When the (100) surface of Cs2RbI3 in Immm (10.6 Å film) is calculated with HSE, the ionization potential is 5.84 eV.

We ran MACE-MPA-0 (machine-learned potential) on the Pt_Cu defect in intermetallic AgCuIn4 in Fmmm, No. 69 (1/4 substitution) and found that its energy of substitution is -1.34 eV.

When the V_As (q = 0) defect in ytterbium zinc arsenide (YbZn2As2) in P-3m1, No. 164 (30 atoms/cell) is calculated with HSE (remark: doubtful), the near-Fermi-level density of states (DOS, window half-width ≈ 0.4 eV) is 0.203 states/eV per atom.

We ran DFT-LDA on ordered Mg0.2Cd0.2Zn0.6Te in Imm2, No. 44 and found that its theoretical lowest direct bandgap is 1.286 eV.

When calcium zirconate (010) in Cmcm, No. 63 (5.2 Å thick film) is calculated with HISS, the ionization potential is 4.49 eV.

When a neutral H interstitial in HfRh6Ge3P in P-6m2 (33-atom cell, from the pure elements) is calculated with r2SCAN+D3(BJ)+SOC (remark: doubtful: it includes the strain energy of another functional's geometry), the formation energy E_f is 0.46 eV.

When the (100) surface of Pb4SnS5 in I4/m (18.6 Å film) is calculated with r2SCAN+rVV10 (remark: doubtful: the cells may differ in a second way, such as a distortion that only some of them made, so their differences needn't come from the stated change), the EA is 3.56 eV.

When ordered Cd0.8Zn0.2Se0.2Te0.8 in I-4m2, No. 119 is calculated with r2SCANh, the theoretical widest DOS gap near the Fermi level EF is 1.583 eV and the theoretical HOMO-LUMO gap is 1.583 eV.

When the Ta_Mo defect (next to 4 S and 2 Se) in MoVS3Se in P1, No. 1 (1/4 substitution) is calculated with r²SCAN, the near-Fermi-level density of states (DOS, window half-width ≈ 0.4 eV) is 0.393 states/eV per atom, the spin polarization near the Fermi level is -25.47 %, the total magnetization of the cell is 3.67 μ_B and the highest spin magnetic moment among all atomic sites is 0.962 μ_B.

When the C_S defect in 1T-vanadium disulfide (1/18 substitution) is calculated with r²SCAN, the near-Fermi-level density of states (DOS, window half-width ≈ 0.4 eV) is 0.412 states/eV per atom, the spin polarization near the Fermi level is 64.79 %, the total magnetization of the cell is 7.023 μ_B and the highest spin magnetic moment among all atomic sites is 1.126 μ_B.

When PtIn2 in Fm-3m is calculated with r²SCAN, the theoretical band-gap energy is 0.00 eV.

When intermetallic Mg4Zn3 (0001) in P6_3/m, No. 176 (9.2 Å thick film) is calculated with optPBE-vdW, the near-Fermi-level density of states (DOS, window half-width ≈ 0.2 eV) is 0.360 states/eV per atom.

We ran GGA-PBEsol on the Lu_Sc defect in Sc2NO in R-3m, No. 166 (1/26 substitution) and found that its near-Fermi-level density of states (DOS, window half-width ≈ 0.4 eV) is 0.254 states/eV per atom.

When the V_Ca (q = 0) defect (10-fold site) in anti-Ruddlesden–Popper Ca4Bi2O (35-atom supercell, elemental reference states) is calculated with r²SCAN, the formation energy E_f is 3.88 eV.

When the (0001) surface of Ni3Fe in P63/mmc (4.0 Å film) is calculated with HSE (remark: doubtful: the run may have ended in a false, metastable or unconverged electronic or spin state), the near-Fermi-level density of states (DOS, window half-width ≈ 0.2 eV) is 0.462 states/eV per atom and the spin polarization near the Fermi level is -54.46 %.

We ran HSE on the N_S defect in lithium lutetium sulfide (LiLuS2) in R-3m, No. 166 (1/14 substitution) and found that its theoretical widest DOS gap near the Fermi level EF is 3.184 eV and its theoretical HOMO-LUMO gap is 0.000 eV.

When Sr4HgPb2 in R-3m is calculated with GGA-PBEsol (remark: without LO-TO splitting), the highest optical phonon frequency at Γ is 112 cm^-1.

When a neutral Mo vacancy in W2MoSe2Te4 in P3m1 (36-atom cell) is calculated with DSH (remark: doubtful), the theoretical HOMO-LUMO gap is 0.159 eV.

When the V_Ba (q = 0) defect (site 1 of 2) in intermetallic Ba2AgCu in R3m, No. 160 (28-atom supercell, elemental reference states) is calculated with r²SCAN, the formation energy E_f is 1.88 eV.

When the Sn_Si defect (site 5 of 5) in hafnium cobalt nickel silicide (HfCo2NiSi5) in P3m1, No. 156 (1/20 substitution) is calculated with vdW-DF3-opt2, the near-Fermi-level density of states (DOS, window half-width ≈ 0.4 eV) is 0.386 states/eV per atom.

When lanthanum rhodium germanide (LaRh6Ge4) in P-6m2, No. 187 is calculated with optB88-vdW, the near-Fermi-level density of states (DOS, window half-width ≈ 0.4 eV) is 0.417 states/eV per atom.

We ran MGGAC on intermetallic Co4CuAg5Al4 in P-1, No. 2 and found that its theoretical band-gap energy is 0.00 eV.

We ran r2SCAN+rVV10 on the (10-11) face of scandium sulfide (Sc4S) in R-3m, No. 166 (5.8 Å thick film) (remark: doubtful: the cells may differ in a second way, such as a distortion that only some of them made, so their differences needn't come from the stated change) and found that its surface energy per unit area is 1.10 J/m².

We ran GGA-PBEsol on intermetallic Ru4FeIr4 in I4/mmm, No. 139 and found that its bulk elastic modulus is 336 GPa.

We ran GGA-PBEsol on the Ge_Bi defect (12-fold site) in intermetallic In5Sn2Bi5 in C2/m, No. 12 (1/15 substitution) and found that its energy of substitution is 0.51 eV.

When the (110) surface of Pd8AuIn2 in C2/m (7.7 Å film) is calculated with r²SCAN, the WF is 4.60 eV.

When the Sb_Se defect (site 3 of 4) in Cd5ZnS2Se4 in Cm, No. 8 (1/12 substitution) is calculated with r2SCAN+SOC (remark: doubtful: it includes the strain energy of another functional's geometry), the energy of substitution is 2.58 eV.

When gadolinium scandium germanide (GdScGe) in I4/mmm, No. 139 is calculated with HSE12s, the net spin moment is 2.65 μB/atom. In the lab, GdScGe (I4/mmm) shows a saturation moment per atom of 2.467 μB (magnetization at 70 kOe).

We ran HSE on Y5SiSe5 (100) in C2/m, No. 12 (18.2 Å thick film) (remark: doubtful: it includes the strain energy of another functional's geometry) and found that its surface energy per unit area is 1.23 J/m².

We ran HLE16 on the Ta_Ti defect in orthorhombic perovskite calcium titanate (12.5% Ta substitution) (remark: doubtful: the moment doesn't fit the electron count, so bands are partly filled on this k-mesh) and found that its total magnetization of the cell is 0.778 μ_B and its highest spin magnetic moment among all atomic sites is 0.196 μ_B.

When lanthanum aluminum germanide (La3Al4Ge2) in C2/m, No. 12 is calculated with HSE, the near-Fermi-level density of states (DOS, window half-width ≈ 0.4 eV) is 0.294 states/eV per atom.

We ran r2SCAN+rVV10 on a sheet of AuCoF6 in P-1 (3 layers) and found that its theoretical band-gap energy is 1.26 eV.